Calculated properties

FeMn3Sr6O14 [Amm2, orthorhombic]; r²SCAN; cell volume per atom: 12.1 A^3/atom
RhAcSr [R-3m, rhombohedral]; rev-vdW-DF2; cell volume per atom: 35.7 A^3/atom
Pb2Sc4C [I4/mmm, tetragonal]; r²SCAN; cell volume per atom: 21.6 A^3/atom
ZnNi2O4 [I41/a]; r2SCAN+U; cell volume per atom: 9.8 A^3/atom
In8Cu7LiS16 [I-4, tetragonal]; r2SCANh; cell volume per atom: 21.3 A^3/atom
GaInAu2 [P2_1/m, monoclinic]; r²SCAN; cell volume per atom: 19.5 A^3/atom
Li2Se2 [P-1, triclinic]; r2SCAN+rVV10; cell volume per atom: 20.7 A^3/atom
Cd11Hg12SrO24 [C2/m, monoclinic]; r2SCANh; cell volume per atom: 16.3 A^3/atom
PtZr2Si2 [C2/m, monoclinic]; r²SCAN; cell volume per atom: 17.1 A^3/atom
Ga31LuO48 [R3, rhombohedral]; B3LYP; cell volume per atom: 10.0 A^3/atom
chalcopyrite ZnGeAs2 [I-42d, tetragonal]; r²SCAN; cell volume per atom: 22.6 A^3/atom [measured: volume 22.40 Å³/atom (diffraction)]
AgMg2AlSe4 [Pmn21]; r²SCAN; cell volume per atom: 25.5 A^3/atom
DyWB4 [Pbam]; HSE06; cell volume per atom: 10.5 A^3/atom
rutile NbO2 [P42/mnm], no spin; r²SCAN; cell volume per atom: 11.8 A^3/atom [measured: NbO2 (I41/a): volume 11.71 Å³/atom (diffraction)]
NbTaO4 [I4_1, tetragonal]; r²SCAN; cell volume per atom: 11.7 A^3/atom
In2Rb4S5 [C2, monoclinic]; r²SCAN; cell volume per atom: 33.1 A^3/atom
Si2Se [P2/c, monoclinic]; r²SCAN; cell volume per atom: 22.9 A^3/atom
orthorhombic FeSi2; r2SCAN+rVV10; cell volume per atom: 12.1 A^3/atom [measured: volume 12.54 Å³/atom (diffraction)]
Sc5In6 [P4/mmm]; PBEsol; cell volume per atom: 22.2 A^3/atom
GaSb2Te [P4/mmm]; r2SCAN+rVV10; cell volume per atom: 27.3 A^3/atom
AlTi3 [P6_3/mmc, hexagonal]; r²SCAN; cell volume per atom: 16.6 A^3/atom [measured: volume 16.72 Å³/atom (300 K, diffraction)]
Bi4O9B2 [P2_1/c, monoclinic]; r2SCAN+rVV10; cell volume per atom: 13.4 A^3/atom [measured: volume 13.55 Å³/atom (diffraction)]
KZn(CO3)F [P-6c2]; r2SCAN+rVV10; cell volume per atom: 12.7 A^3/atom [measured: volume 13.02 Å³/atom (293 K, diffraction)]
Pd13Si2 [P-1, triclinic]; r²SCAN; cell volume per atom: 14.7 A^3/atom